Simulation summary

[r2SCAN+D4] WB4 (P63/mmc): incompressibility = 310 GPa [lab value: WB4 (hexagonal hP10, P63/mmc): bulk modulus = 262.5 GPa (single crystal, 295 K, single-crystal X-ray diffraction under pressure to 54 GPa)]
[r2SCAN0] antifluorite K2S: lattice parameter a = 7.396 Å [lab value: a = 7.39 Å (fluorite, X-ray diffraction)]
[LDA] h-LuMnO3 (P63cm) (remark: in its own antiferromagnetic order): net magnetic moment μ = 0.0 μB/atom
[vdW-DF-cx] LaTi2Al20 (Fd-3m): formation enthalpy = -0.3 eV per atom